DFT results

## orthorhombic zinc chromium oxide (ZnCrO2) [#65]
AM05 results
magnetic moment: 0.0 μB/atom

## rhombohedral molybdenum selenide (Mo3Se4) [#166]
DFT-LDA results
remark: not the ground state; doubtful: a missing or small moment may come from starting with too little spin, or none
magnetic moment: 0.0 μB/atom

## hexagonal Fe3Sn intermetallic [#194], biaxially strained by +0.5% in the (10-10) plane
DFT (PBEsol) results
magnetic moment: 1.6 μB/atom
observed: Fe3Sn (P63/mmc): net moment = 1.7 μB/atom (at 2 K, by SQUID magnetometry, on a single crystal)

## tetragonal Cr2NiAu intermetallic [#123], uniaxial [110] strain of +2.4%
WC results
magnetic moment: 0.0 μB/atom